[DFT (r2SCAN)] orthorhombic O6WY2 (space group No. 19): volume per atom = 13.0 Å3/atom; vs observed: volume 12.98 Å³/atom (diffraction)
[G0W0@r²SCAN] 1T-ZrSe2 (space group P-3m1): calculated E_g^QP (G₀W₀) = 1.21 eV; vs observed: band gap 1.1 eV (1T)
[r²SCAN+U] monoclinic Bi2MnNiO6 (space group No. 15): mass density = 8.87 g/cm3, energy relative to competing phases = 15 meV/atom
[DFT (r2SCAN)] orthorhombic BCr(111) (space group No. 63): WF = 5.04 eV; vs observed: BCr (Cmcm): work function 3.03 eV (298 K)
[DFT (r2SCAN)] tetragonal CuMg4(110) (space group No. 87) (remark: on (110), next to Mg): kinetic barrier to dissociative adsorption of H2 gas with the r2SCAN meta-GGA = 0.91 eV, DFT-r2SCAN energy of side-by-side H2 dissociation products = -0.27 eV, r2SCAN TS energy for H2 dissociation relative to the gas-phase molecule and clean surface = 0.91 eV
[r²SCAN+rVV10] tetragonal Al4La (space group No. 139): formation energy from the elements = -0.38 eV/atom; vs observed: Al4La (β'): formation enthalpy -176 kJ/mol
[r²SCAN+rVV10] orthorhombic I4Na2Sr (space group No. 65): G-modulus = 8 GPa, Young's modulus = 21 GPa
[DFT (r2SCAN)] Sr7Mg16GaO24 (space group Fmm2): bulk modulus K = 115 GPa
[r²SCAN+rVV10] tetragonal LaNiSb2(101) (space group No. 129), no spin: surface energy γ = 0.93 J/m^2
[DFT (PBEsol)] NiRh3 (space group I4/mmm), (112) surface: surface energy γ = 2.36 J/m^2
[r²SCAN+rVV10] orthorhombic Pd6Se(210) (space group No. 62): surface energy γ = 1.23 J/m^2
[r²SCAN+rVV10] orthorhombic ordered Mg0.75Cd0.25Se (space group No. 31): G-modulus = 16 GPa, Young's modulus = 43 GPa
[DFT (r2SCAN)] orthorhombic HfSi6Ta2(010) (space group No. 21): WF = 3.66 eV
[DFT (r2SCAN)] V5P3N (space group P63/mcm): volume per atom = 11.4 Å3/atom
[r²SCAN+rVV10] Ag16RhSn7Se16S8 (space group Pm): mass density = 5.72 g/cm3, energy relative to competing phases = 81 meV/atom, cohesive energy E_c = 3.33 eV/atom, DOS at E_F = 0.21 per eV per atom
[the study of a defect (r²SCAN, against HSE06's band edges)] rhombohedral La3O6Y (space group No. 148), interstitial Ag atom: defect formation energy for a midgap Fermi level, minimized over the allowed atomic chemical potentials = 2.46 eV, midgap interstitial formation energy E_form relative to the elemental phase = 2.46 eV